Computed values

According to LAK, the (001) surface of rock-salt PbTe (Fm-3m) (6.4 Å film) has an E_vac − E_VBM of 4.5 eV. When PbTe (Fm-3m) is measured, the ionisation energy is 4.9 eV (photoemission threshold).

At the r2SCAN+D3(BJ) level, the orthorhombic GaAl₂Sb₂As(100) surface (Imm2) (10.7 Å thick layer) shows an E_vac − E_VBM of 5.1 eV.

According to HSE06, the (0001) surface of β-Sn3N4 (P63/m) (3.5 Å film) has an E_vac − E_VBM of 6.8 eV. Experimentally, Sn3N4 (Fd-3m) has an ionisation energy of 5.9 eV (film).

According to r²SCAN, a nanosheet of monoclinic TiSnPtSe₆ (Cm) (2-layer slab) has an E_vac − E_VBM of 5.6 eV.

According to PBEsol, the (010) surface of monoclinic CoAs₂ (cobalt diarsenide) (P2₁/c) (5.8 Å thick layer) has an E_vac − E_VBM of 4.9 eV.

According to PBEsol, a (100)-oriented film of HfO₂ (hafnium oxide) (thickness: approx. 9 Å) has an E_vac − E_VBM of 5.0 eV.

According to PBEsol+D3(BJ), the wurtzite gallium antimonide(101̄0) surface (P6₃mc) (11.2 Å thick layer) has an E_vac − E_VBM of 4.4 eV. In experiments on GaSb (F-43m), the ionisation energy is 4.91 eV.

At the LAK level, the tetragonal ordered Sr₀.₅Ca₀.₅Te(110) surface (P4/mmm) (16.2 Å thick layer) shows an E_vac − E_VBM of 4.8 eV.

At the PBEsol+D3 level, the rhombohedral ordered Ga₀.₅Al₀.₅Sb(112̄0) surface (R3m) (13.2 Å thick layer) shows an E_vac − E_VBM of 4.6 eV.

At the PBE level, the cuprite cuprous oxide(111) surface (10.0 Å thick layer) shows an E_vac − E_VBM of 4.8 eV. As measured, it has an ionisation energy of 5.78 eV ((111) face, 90 K, 6 eV laser photoemission).

According to LAK, a nanosheet of rhombohedral InSbSeTe₂ (R3m) (1 ML) (remark: doubtful) has an E_vac − E_VBM of 5.5 eV.

According to PBEsol, the (001) surface of β-SnF2 (P212121) (16.3 Å film) has an E_vac − E_VBM of 5.6 eV.

According to PW91, a nanosheet of BiSbSeTe₂ (remark: doubtful) has an E_vac − E_VBM of 5.8 eV.

At the r²SCAN level, the (110) surface of cubic ZrSiO₄ (zirconium silicate) (F4̄3m) (8.8 Å thick layer) shows an E_vac − E_VBM of 6.0 eV.

At the LDA level, a sheet of Hf3S5Se shows an E_vac − E_VBM of 6.3 eV.

According to PBE, the (110) surface of diamond cubic Si (Fd-3m) (11.6 Å film, hydrogen-capped) has an E_vac − E_VBM of 4.7 eV.

At the r2SCAN+rVV10 level, a sheet of ZrNCl (R-3m) (2 layers) shows an E_vac − E_VBM of 6.9 eV.

According to LDA, the (010) surface of HfSnO4 (Cmmm) (6.8 Å film) has an E_vac − E_VBM of 7.8 eV.

At the PBE level, a nanosheet of ordered As₂Se₂.₅S₀.₅ shows an E_vac − E_VBM of 5.6 eV.

At the PBEsol level, the monoclinic Cu₂InAlO₄(010) surface (C2/m) (4.6 Å thick layer) shows an E_vac − E_VBM of 4.8 eV.

At the PBE level, the rock salt germanium telluride(100) surface (18.0 Å thick layer) (remark: doubtful: the cells may differ in a second way, such as a distortion that only some of them made, so their differences needn't come from the stated change) shows an E_vac − E_VBM of 4.2 eV.

At the SCAN level, the hexagonal-diamond germanium(112̄0) surface (16.2 Å layer with hydrogen surface passivation) shows an E_vac − E_VBM of 4.4 eV.

At the PBEsol level, the (11-20) surface of CdGeN2 (P3m1) (4.9 Å film) shows an E_vac − E_VBM of 5.4 eV.

According to PBE, the (11-20) surface of InGaZnO4 (R3m) (6.7 Å film) has an E_vac − E_VBM of 6.3 eV.

According to PBEsol, the trigonal InGaPAs(112̄0) surface (P3m1) (6.1 Å thick layer) has an E_vac − E_VBM of 5.3 eV.

According to LDA, a nanosheet of rhombohedral Sb₂Se₂Te (R3m) (3-layer slab) (remark: doubtful) has an E_vac − E_VBM of 5.7 eV.

At the LDA level, a sheet of AuBr (P42/ncm) (1 layer) shows an E_vac − E_VBM of 5.3 eV.

According to PBE0@PBE, a sheet of CdSnS2 (R3m) (3 layers) (remark: doubtful) has an E_vac − E_VBM of 7.2 eV.

According to PBE, the (112̄0) surface of trigonal MgSnN₂ (magnesium tin nitride) (P3m1) (8.6 Å thick layer) has an E_vac − E_VBM of 5.0 eV.

At the HSE03 level, the (11-20) surface of Pb2SnCd2S5 (R3m) (8.0 Å film) shows an E_vac − E_VBM of 5.1 eV.

At the r²SCAN level, a nanosheet of NbS₂I₂ shows an E_vac − E_VBM of 5.8 eV.

At the PBE+D3 level, a nanosheet of monoclinic ordered In₀.₅Ga₀.₅Te (Pm) (1 ML) shows an E_vac − E_VBM of 5.4 eV.